Simulation summary

| crystal | space group | system | lab value | method | work function φ [eV] |
|---|---|---|---|---|---|
| TaNb4Fe4Si4 | I4/m | (130) surface | - | DFT (r2SCAN) | 4.43 |
| Y3Rh2Sb3 | Cmcm | (021) surface | - | DFT (r2SCAN) | 3.44 |
| TaN | P-62m | (10-11) surface | TaN (phase not stated): work function = 4.3 eV (film, approximate, gate metal) | DFT (r2SCAN) | 4.01 |
| CoPd$_{5}$Si$_{2}$(10$\bar{1}$) surface | P2$_{1}$/m | - | - | DFT (r2SCAN) | 4.52 |
| Li$_{8}$Au(310) surface | I4/mmm | - | - | DFT (r2SCAN) | 2.89 |
| Co$_{2}$TiGe(110) surface | Fm$\bar{3}$m | - | - | DFT (r2SCAN) | 4.39 |
| Mo$_{4}$Fe$_{4}$GeSi$_{3}$(110) surface | Pmn2$_{1}$ | no spin | - | DFT (PBEsol) | 4.52 |
| VTe$_{2}$(001) surface | C2/m | - | VTe2 (P-3m1): work function = 4.7 eV (film, 1 layer, (001) face, 300 K, synchrotron photoemission) | r2SCAN+rVV10 | 5.18 |
| Cu$_{2}$V$_{6}$O$_{15}$(201) surface | C2/m | - | - | DFT (r2SCAN) | 5.17 |
| TiWN2 | P63/mmc | (10-10) surface | - | DFT (r2SCAN) | 3.77 |
| Nb$_{2}$Mn(110) surface | P4$_{2}$/mnm | - | - | DFT (r2SCAN) | 3.92 |
| L21 Ni$_{2}$FeGa(111) surface | - | - | - | DFT (r2SCAN) | 4.78 |
| MnFe$_{2}$PtB$_{2}$(110) surface | I4$_{1}$md | - | - | DFT (r2SCAN) | 4.86 |
| CrRu$_{3}$Si$_{2}$(10$\bar{1}$0) surface | P$\bar{3}$m1 | - | - | DFT (r2SCAN) | 4.44 |
| Mg$_{2}$Pd$_{2}$H(010) surface | Cmce | - | - | DFT (r2SCAN) | 4.03 |
| Nb$_{2}$Fe(211) surface | I4/mmm | - | - | DFT (r2SCAN) | 3.69 |